First-principles data

According to PBEsol, Al3CoIrRh (P4mm) has an average DOS within approximately ±0.2 eV of the Fermi level of 0.288 states/eV per atom, a spin polarization near the Fermi level of 10.54 %, a G_VRH of 122.5 GPa, an E_VRH of 309.1 GPa, a C11 of 353.6 GPa and a C12 of 146.9 GPa.
According to LDA, FeTi4(100) surface (I4/m) (10.6 Å thick) has an average DOS within approximately ±0.2 eV of the Fermi level of 1.339 states/eV per atom.
At the r2SCAN level, Hf replacing Ti in cubic Laves phase Co2Ti (site fraction 1/8) shows an a of 6.607 angstrom, a mean dopant–neighbour distance over the 16 closest atoms of 2.805 angstrom and an atomic volume change ΔΩ/Ω_0 of 1.338 %.
According to BEEF-vdW, Co4Fe(0001) surface (R-3m) (8.0 Å thick) has a magnetic moment per atom of 1.94 Bohr magnetons per atom.
According to r2SCAN+D3(BJ)-ATM, Rb2Na3Br5 (C2/m) has a hole conductivity effective mass (directional harmonic mean) of 1.344 m_e.
At the HSE06 level, BaZnOS (P3m1) shows a computed band gap of 3.54 eV. Experimentally, BaZnOS (orthorhombic) has a band gap of 3.9 eV.
At the PET-OMat-S (machine-learned potential) level, a neutral Co-site vacancy in Co3Ni (P6_3/mmc) (24-atom cell, Co-rich growth conditions) shows an E_f of 1.77 eV.
According to r2SCAN, FeMnTa2(110) surface (P4/mmm) (4.3 Å thick) has a computed band gap of 0.00 eV.
At the LDA+U level, N replacing O (next to 1 Ge) in GeO8SiU2 (I-4) (N doping level: 6.25%) shows a M_tot per cell of 7 μ_B and a largest on-site spin moment of 1.945 μ_B.
According to HSE06, the (100) surface of CdS (P42/mnm) (10.6 Å film) has a conduction band minimum below the vacuum level of 4.05 eV. Measurements on CdS (P63mc) find an electron affinity of 4.8 eV (single crystal, photoemission).
At the BEEF-vdW level, Ca2Nb4Ir3Pt (Amm2) shows a volume of 21.2 A^3/atom.
At the SCAN+rVV10 level, Ge replacing Si in Ir3NiSi2 (P-4m2) (site fraction 1/8) (remark: doubtful: it includes the strain energy of another functional's geometry) shows a substitutional energy of 1.30 eV.
At the r2SCAN+rVV10 level, a neutral Mn-on-Bi antisite (site 2 of 2) in MnBi2GeS6 (R3) (30-atom cell, from the pure elements) (remark: not the ground state; doubtful: it includes the strain energy of another functional's geometry) shows an E_f of -0.80 eV.
According to r2SCAN+SOC, BaGe2Pd(11-20) surface (R-3m) (8.6 Å thick) (remark: doubtful: it includes the strain energy of another functional's geometry) has a surface energy per unit area of 0.70 J m⁻².
At the r2SCAN level, Bi replacing Cu in åkermanite-type CuO7Si2Sr2 (site fraction 1/4) shows a M_tot per cell of 2 μ_B and a largest on-site spin moment of 0.660 μ_B.
At the LDA level, MnSb2Sr(101) surface (P4/nmm) (4.1 Å thick) (remark: not the ground state) shows an electron work function of 4.01 eV.
At the r2SCAN+SOC level, Sn replacing Al in AlCNbZr (P-3m1) (site fraction 1/8) shows an average DOS within approximately ±0.4 eV of the Fermi level of 0.360 states/eV per atom.
According to BEEF-vdW, Cr replacing Mo in MoNi6Sc (Pmm2) (site fraction 1/4) (remark: doubtful: it includes the strain energy of another functional's geometry) has a substitutional energy of 0.45 eV.
According to HSE12s, Sn replacing Zn in sphalerite TeZn (site fraction 1/16) has a computed widest band gap in the vicinity of the Fermi level of 1.268 eV and a computed energy of the lowest unoccupied state relative to the highest occupied state of 1.268 eV. When undoped TeZn (F-43m) is measured, the band gap is 2.39 eV (2 K).
At the PBEsol level, neutral interstitial B in CoMo2Ni (I4/mmm) (32 atoms per supercell, pure elements as reference) shows an E_f of 0.30 eV.
At the vdW-DF-C09 level, the (100) surface of HfNb2Ga2 (P4/mbm) (10.5 Å film) shows an average DOS within approximately ±0.2 eV of the Fermi level of 1.018 states/eV per atom.
According to r2SCAN, Fe replacing Ni (next to 1 Co, 1 Ge, 7 Ni and 4 Si) in CoGe2Ni7Si2 (Pm) (site fraction 1/14) has a substitutional energy of 1.04 eV.
At the HSE06 level, O substituting for F (site 2 of 3) in Pd2F5 (P-1) (1 in 20) shows an average DOS within approximately ±0.4 eV of the Fermi level of 0.234 states/eV per atom.
At the HSE03 level, Se replacing S (site 1 of 3) in hexagonal Ga2S3 (P6_1) (site fraction 1/18) shows a computed widest band gap in the vicinity of the Fermi level of 2.643 eV and a computed energy of the lowest unoccupied state relative to the highest occupied state of 2.643 eV. As measured, undoped Ga2S3 (α) has an optical gap of 3.42 eV (77 K).
At the r2SCAN level, Si replacing In in InKO2 (R-3m) (site fraction 1/7) shows a substitutional energy of -0.02 eV.
At the r2SCAN level, Nb2Ta8Zr (C2/m) shows a volume of 18.5 A^3/atom.
At the HSE12s level, Al3As2Ga3Sb4 (C222) shows an average DOS within approximately ±0.4 eV of the Fermi level of 0.311 states/eV per atom.
At the PBEsol level, GeSb2Ti5(101) surface (I4/mcm) (11.5 Å thick) shows a surface energy per unit area of 1.69 J m⁻².
At the optPBE-vdW level, the (101) surface of CoPd4Al5 (P4/mmm) (11.6 Å film) shows a magnetic moment per atom of 0.02 Bohr magnetons per atom.
According to LDA, the (11-20) surface of PbSnSSe (R3m) (6.3 Å film) (remark: doubtful: the cells may differ in a second way, such as a distortion that only some of them made, so their differences needn't come from the stated change) has a conduction band minimum below the vacuum level of 4.06 eV.
At the PBEsol+DMFT level, Al5Mn3 (P4/mmm) shows a maximum long-time d-shell magnetic moment in the paramagnetic phase of 1.396 μ_B, a largest instantaneous d-electron local moment of 2.272 μ_B and a quasiparticle mass renormalisation of 2.522.
At the PBEsol level, In2MnZr6 (P-62m) shows a volume of 20.7 A^3/atom.